{"compound": "RuCoIrSi6", "space_group": "P3m1", "method": "PET-OMat-S (machine-learned potential)", "mean atomic volume [Å³ per atom]": 14.6}
{"compound": "C15 HfW2", "space_group": "Fd-3m", "system": "+1% uniaxial strain along [111]", "method": "DFT (PBE)", "mean atomic volume [Å³ per atom]": 18.5, "experiment": "unstrained HfW2 (Fd-3m): volume 18.28 Å³/atom (diffraction)"}
{"compound": "La2TeO6", "space_group": "R-3", "method": "LAK", "mean atomic volume [Å³ per atom]": 15.0}
{"compound": "Cs3LuBr6", "space_group": "Fm-3m", "system": "at 1.5 GPa", "method": "MACE-MPA-0 (machine-learned potential)", "mean atomic volume [Å³ per atom]": 42.6}
{"compound": "Sr3ZrTi2O9", "space_group": "P4/mmm", "method": "DFT (r2SCAN)", "mean atomic volume [Å³ per atom]": 12.8}
{"compound": "BaSrTi2O6", "space_group": "Amm2", "method": "rigid-ion Morse (force field)", "remark": "doubtful", "mean atomic volume [Å³ per atom]": 12.4}
{"compound": "ZrW2", "space_group": "Fd-3m", "method": "DFT (LDA)", "mean atomic volume [Å³ per atom]": 17.7, "experiment": "volume 18.51 Å³/atom (diffraction)"}
{"compound": "Li8GeO6", "space_group": "R-3", "system": "+0.8% biaxial strain in the (0001) plane", "method": "rigid-ion Morse (force field)", "mean atomic volume [Å³ per atom]": 8.4, "experiment": "unstrained Li8GeO6 (P63cm): volume 9.37 Å³/atom (diffraction)"}
{"compound": "Zn3Bi2S2Cl8", "space_group": "C2/m", "method": "PET-OMAD-S+D3(BJ) (machine-learned potential)", "mean atomic volume [Å³ per atom]": 22.4}
{"compound": "BiAlO3", "space_group": "R3m", "system": "-3% biaxial strain in the (0001) plane", "method": "PET-MAD-S 1.6 (machine-learned potential)", "mean atomic volume [Å³ per atom]": 10.6}
{"compound": "Mo", "space_group": "Fm-3m", "method": "PBEsol+SOC", "mean atomic volume [Å³ per atom]": 15.6, "experiment": "Mo (Im-3m): volume 15.59 Å³/atom (diffraction)"}
{"compound": "InGaPSb", "space_group": "P3m1", "system": "-2.4% biaxial strain in the (0001) plane", "method": "PBE+D3(BJ)", "mean atomic volume [Å³ per atom]": 26.1}
{"compound": "Ba2ZrTiO6", "space_group": "Pmm2", "system": "at 3 GPa", "method": "MACE-MPA-0 (machine-learned potential)", "mean atomic volume [Å³ per atom]": 14.2}
{"compound": "AuAlSeTe", "space_group": "P3m1", "system": "at 2 GPa", "method": "DFT (PBE)", "mean atomic volume [Å³ per atom]": 27.7}
{"compound": "Bi2TiInO6", "space_group": "Amm2", "method": "AM05", "mean atomic volume [Å³ per atom]": 14.6}
{"compound": "Sn4Ge2Se3Te3", "space_group": "P3m1", "method": "PET-OMat-S (machine-learned potential)", "mean atomic volume [Å³ per atom]": 29.1}
{"compound": "TiTa2NbO8", "space_group": "Cmmm", "method": "DFT (PBEsol)", "mean atomic volume [Å³ per atom]": 11.4}
{"compound": "ordered In0.5Ga0.5N", "space_group": "R-3m", "system": "at 16 GPa", "method": "r2SCAN+D3(BJ)", "mean atomic volume [Å³ per atom]": 10.2}
{"compound": "ordered Cd0.5Zn0.5S", "space_group": "P-4m2", "system": "-4.5% uniaxial strain along [100]", "method": "DFT (r2SCAN)", "mean atomic volume [Å³ per atom]": 21.8}
{"compound": "GeSiC2", "space_group": "R3m", "system": "+0.5% biaxial strain in the (11-20) plane", "method": "PET-OMAD-S (machine-learned potential)", "mean atomic volume [Å³ per atom]": 11.2}
{"compound": "AlBNAs", "space_group": "P-6m2", "method": "r2SCAN+D3(BJ)", "mean atomic volume [Å³ per atom]": 16.8}
{"compound": "ordered Rb0.5Li0.5Te", "space_group": "P6_3/mmc", "system": "at 1.5 GPa", "method": "DFT (PBE)", "mean atomic volume [Å³ per atom]": 35.6}
{"compound": "Zn7S4Se3", "space_group": "R3m", "system": "-1.2% biaxial strain in the (0001) plane", "method": "optB88-vdW", "mean atomic volume [Å³ per atom]": 21.6}
{"compound": "Li2PbHfSe4", "space_group": "Pmm2", "system": "at 1 GPa", "method": "WC", "mean atomic volume [Å³ per atom]": 22.3}
{"compound": "CdMg3S2Se2", "space_group": "P3m1", "method": "DFT (PBEsol)", "mean atomic volume [Å³ per atom]": 24.8}
{"compound": "Ba2SrHfTi2O9", "space_group": "Cmmm", "system": "+2% biaxial strain in the (001) plane", "method": "MACE-MPA-0 (machine-learned potential)", "mean atomic volume [Å³ per atom]": 13.8}
{"compound": "Ca2PdHgO4", "space_group": "P4/mmm", "method": "DFT (PBEsol)", "mean atomic volume [Å³ per atom]": 16.8}
{"compound": "vacancy-ordered double perovskite Cs2PtBr6", "method": "DFT (PBEsol)", "mean atomic volume [Å³ per atom]": 33.3}
{"compound": "VWSi4", "space_group": "C2/m", "system": "+2% uniaxial strain along [010]", "method": "SevenNet-0 (machine-learned potential)", "mean atomic volume [Å³ per atom]": 13.4}
{"compound": "CdGeN2", "space_group": "P3m1", "system": "at 3 GPa", "method": "PET-MAD-S 1.6 (machine-learned potential)", "mean atomic volume [Å³ per atom]": 13.2}
{"compound": "LiBiPb2O6", "space_group": "R3", "method": "DFT (PBEsol)", "mean atomic volume [Å³ per atom]": 14.0}
{"compound": "SbVSe4", "space_group": "P-6m2", "method": "PBE+D3(BJ)", "mean atomic volume [Å³ per atom]": 22.3}